Stillinger-Weber (force field) predicts that rhombohedral Cd$_{3}$Hg$_{2}$Zn$_{2}$Se$_{7}$ (R3m) has a bulk elastic modulus of 57 GPa.
DFT (PBEsol) predicts that Pt2CuZn (Pmmm) has a bulk elastic modulus of 214 GPa.
DFT (PBEsol) gives orthorhombic Nb$_{3}$Al$_{5}$ (Pmmm) a bulk elastic modulus of 141 GPa.
hybrid DFT (HSE06) predicts that BeMgZn2Te4 (P-42m) has a bulk elastic modulus of 49 GPa.
EAM (force field) predicts that orthorhombic TiTaW$_{4}$ (Cmmm) has a bulk elastic modulus of 241 GPa.
PET-OMAD-S (machine-learned potential) gives pyrite-type MgSe$_{2}$ a bulk elastic modulus of 51 GPa.
MACE-MPA-0 (machine-learned potential) gives trigonal MgCaPt$_{2}$Al$_{2}$ (P$\bar{3}$m1) a bulk elastic modulus of 66 GPa.
PET-OMat-S+D3(BJ) (machine-learned potential) gives monoclinic ordered Cs$_{0.25}$Rb$_{0.75}$Br$_{2}$ (Cm) a bulk elastic modulus of 11 GPa.
Experimentally, BeSe (F-43m) has a bulk modulus of 92.2 GPa (zinc blende (B3), powder, 300 K). PET-OMAD-S (machine-learned potential) predicts that zinc blende BeSe has a bulk elastic modulus of 76 GPa.
hybrid DFT (HSE06) predicts that tetragonal ZrIrGa$_{5}$ (P4/mmm) has a bulk elastic modulus of 123 GPa.
DFT (PBEsol) gives rhombohedral AuAlTe$_{2}$ (R$\bar{3}$m) a bulk elastic modulus of 50 GPa.
DFT (PBEsol) predicts that monoclinic Sr$_{2}$ScNbO$_{6}$ (C2/m) has a bulk elastic modulus of 160 GPa.